ZnO in P42/mnm, (100) surface, 8.3 Å film
functional: PBEsol+D3(BJ)
surface energy: 1.17 J/m2

ilmenite sodium metaniobate, (101̄1)-oriented surface, t_film = 13.4 Å
functional: DFT (PBE)
calculated smallest direct gap: 3.977 eV
lab value: bulk NaNbO3 (Pbcm): smallest direct gap 4.45 eV (295 K, spectroscopic ellipsometry)

Ti₃Ta₂Si₃ in Ama2
functional: DFT (PBE)
density of states within about 0.4 eV of the Fermi level: 0.771 states/eV per atom

NbW₂S₃Se₃, neutral v_{W} (site 2 of 2) in a sheet, supercell size: 27 atoms
functional: r2SCAN+SOC
remark: doubtful
work function: 5.68 eV

strontium titanium trioxide (SrTiO₃) in Cm, vanadium substituting for Ti, biaxial ε_∥ = +0.75% on (112̄0), 16.7% V
functional: PBE+U
net spin moment of the cell: 1 μB
largest spin moment on one atom: 0.959 μB

WMoC in I4̄m2
functional: r2SCAN meta-GGA
remark: doubtful: it includes the strain energy of another functional's geometry
formation energy: -0.05 eV/atom

SiSn in P3m1, (112̄0)-oriented surface, film thickness: 8.5 Å, termination: H
functional: DFT (PBEsol)
distance between the film's outermost nuclei other than H: 6.322 Å
shortest distance between two atoms other than H: 2.335 Å

C15 YIr₂ in Fd3̄m, neutral v_{Ir}, 24-atom supercell, Ir-rich conditions
functional: PET-OMAD-S (machine-learned potential)
formation energy: 2.32 eV

Si₂CGe in Pmn2₁, (100)-oriented surface, t_film = 9.9 Å
functional: DFT (PBEsol)
mean distance to the nearest neighbour: 1.999 Å
distance between the film's outermost nuclei: 9.778 Å
shortest distance between two atoms: 1.789 Å

CeHf₃O₈ in Pm3̄m
functional: r2SCAN meta-GGA
remark: doubtful: the cell and its end members may not have kept one structure
energy of mixing from CeO2 and HfO2 in the Fm-3m structure: 52.14 meV/atom

manganese monotelluride (MnTe) in P6₃/mmc
functional: DFT-LDA
remark: doubtful
magnetic moment: 0.80 μB/atom

SnPtS₄ in P2/m
functional: DFT-LDA
bulk modulus: 54 GPa